Calculations on AsH4Br [P4/nmm] with r2SCAN+D3(BJ) (remark: doubtful: two programs disagree under rev-vdW-DF2) yield a harmonic mean of the directional hole effective masses of 1.516 m_e.
Calculations on In2Al5P5Sb2 [R3m] (-1.5% uniaxial strain along [11-20]) with PET-OMat-S (machine-learned potential) yield an atomic volume of 25 Å3/atom.
With DFT (r2SCAN), we obtain for Sc2NiAlO6 [R3] a lattice parameter a of 5.109 angstrom, a lattice constant c of 13.31 angstrom, a theoretical density of 4.495 g/cm³ and an avg. NN distance rNN of 1.940 angstrom.
With DFT (r2SCAN), we obtain for ordered CdPbSb0.5P0.5As [P1] (on the lattice of Mg2Pb2SbPAs2) an avg. NN distance rNN of 2.638 angstrom and a Cd-site bond length averaged over the 4 nearest neighbours of 2.664 angstrom.
Calculations on FeNbF6 [Fm-3m] (at 6 GPa) with DFT (PBEsol) yield an atomic volume of 15 Å3/atom. Experimentally, FeNbF6 (R-3) at ambient pressure has a volume of 14.85 Å³/atom (diffraction).
With DFT (r2SCAN), we obtain for Sc2MnAgC [P4/mmm] (+1.5% shear strain between [001] and [110]) an optical reflectivity at a wavelength of 589 nm of 38.70 %, an index of refraction at 589 nm of 2.582, a 589 nm extinction coefficient of 2.005, an index of refraction at 193 nm of 1.542 and a 193 nm extinction coefficient of 1.878.
Calculations on Fe3Co4Si [I4/mmm] with DFT (r2SCAN) yield a second-order elastic constant C13 of 151.0 GPa, a second-order elastic constant C33 of 323.5 GPa, a second-order elastic constant C44 of 156.4 GPa, a maximum local spin moment of 3.147 μ_B, a polycrystalline Poisson's ratio ν (Hill average) of 0.255 and a longitudinal wave speed cL in a polycrystal of 6.830 km/s.
Calculations on SbGaO3 [P4mm] with TASK yield an electron effective mass m* of 0.38 m_e.
With hybrid DFT (HSE06), we obtain for Au3AgIn3Sb2 [I-4m2] (-3% biaxial strain in the (110) plane) an atomic volume of 24 Å3/atom.
With MS0, we obtain for UAsTe [P4/nmm] (+3% biaxial strain in the (001) plane) a total magnetic moment per atom of 0.8 μB per atom. Experiment gives unstrained UAsTe (I4/mmm) a saturation moment per atom of 0.43 μB (magnetization).
With CAM-B3LYP, we obtain for wurtzite-stannite Cu2CdGeS4 [Pmn21] (-0.5% biaxial strain in the (010) plane) a calculated Eg of 4.6 eV. Experiment gives unstrained Cu2CdGeS4 (orthorhombic, Pmn21) a band gap of 2.05 eV.
With MACE-MPA-0 (machine-learned potential), we obtain for Fe2Pt5Ni3 [C2/m] a heat of formation of -0.1 eV/atom.
With DFT (r2SCAN), we obtain for Ag3GeF7 [R3m] an electron effective mass m* of 0.47 m_e.
With DFT (PBEsol), we obtain for Sc4Ag2MgAl [R-3m] (+0.75% uniaxial strain along [11-20]) a density of states within about 0.2 eV of the Fermi energy of 1.065 states/eV per atom, an E_strain of 0.291 meV atom⁻¹ and a uniaxial tensile stress (negative in compression) of 0.635 GPa.
Calculations on Mo4IrCoSi2 [P-4m2] with DFT (PBEsol) yield a B0 of 262 GPa.
With DFT (PBEsol), we obtain for LuV2 [P6/mmm] a Debye characteristic temperature from elastic data of 263.1 K.
With DFT (PBEsol), we obtain for AgHg2InSe2S2 [Cm] an atomic volume of 26 Å3/atom.
With DFT (r2SCAN), we obtain for Ni3Sn2Sb [P4/mmm] a theoretical density of 9.068 g/cm³, an avg. NN distance rNN of 2.718 angstrom, a lattice parameter a of 3.185 angstrom, a lattice constant c of 9.666 angstrom and a Ni-site bond length averaged over the 12 nearest neighbours of 2.887 angstrom.
Calculations on Fe5PtNi6 [Immm] with SevenNet-l3i5 (machine-learned potential) yield a lowest Γ-point phonon frequency excluding acoustic modes (imaginary reported as negative) of 67.34 cm⁻¹.
With DFT (PBEsol), we obtain for ordered Al2Sn0.5Si0.5Se [I-4] (remark: doubtful) an electron effective mass m* of 0.34 m_e.
Calculations on PtZn2Ag2 [Cm] with HSEsol yield a calculated Eg of 0.0 eV.
With hybrid DFT (HSE06), we obtain for La2PdAs2 [P63/mmc] (+2% biaxial strain in the (0001) plane) a calculated Eg of 0.0 eV.
With PET-MAD-S 1.6 (machine-learned potential), we obtain for Cs2PbCl5Br [I4mm] a Voigt–Reuss–Hill shear modulus of 7.39 GPa, a Hill-averaged Young's modulus of 18.35 GPa, a second-order elastic constant C11 of 21.98 GPa, a second-order elastic constant C12 of 6.92 GPa, a second-order elastic constant C13 of 7.84 GPa and a second-order elastic constant C33 of 17.48 GPa.
With MACE-MPA-0 (machine-learned potential), we obtain for La2LuAg [I4/mmm] a heat of formation of -0.1 eV/atom.
With DFT (r2SCAN), we obtain for CaPd2SiP [I4mm] (+0.5% uniaxial strain along [100]) an atomic volume of 17 Å3/atom.
Calculations on HgAlNO [Pmma] with DFT (r2SCAN) yield an atomic volume of 16 Å3/atom.
With r2SCAN+D3(BJ), we obtain for C4H4N8O2 [P21/c] (at 3 GPa) a first-shell C bond distance (max.) of 1.411 angstrom and a ΔV/V of -10.93 %.
With DFT (PBEsol), we obtain for CuCr5Se8 [F-43m] (+2.4% biaxial strain in the (001) plane, other dimensions held) a density of states within about 0.4 eV of the Fermi energy of 0.312 states/eV per atom, a spin polarization P close to the Fermi level of 94.20 %, a maximum local spin moment of 3.354 μ_B, an E_strain of 11.80 meV atom⁻¹ and an average in-plane stress (tensile positive) of 3.885 GPa.
With PET-OMat-S (machine-learned potential), we obtain for MgNi2O3 [Cmmm] (remark: without LO-TO splitting) a highest optical phonon frequency at Γ of 709 cm⁻¹.
With hybrid DFT (HSE06), we obtain for Pb3Sb2O8 [C2/m] (+1.5% biaxial strain in the (001) plane) a calculated Eg (direct) of 3.322 eV.
Calculations on Hg5ZnSTe5 [P3m1] with hybrid DFT (HSE06) yield a heat of formation of -0.3 eV/atom.
With DFT (r2SCAN), we obtain for ordered CaZr0.75Ti0.25O3 [P4/mmm] (at 2 GPa) a lattice parameter a of 4.050 angstrom, a lattice constant c of 16.11 angstrom, a theoretical density of 4.233 g/cm³, an avg. NN distance rNN of 2.158 angstrom and a Ca-site bond length averaged over the 12 nearest neighbours of 2.860 angstrom.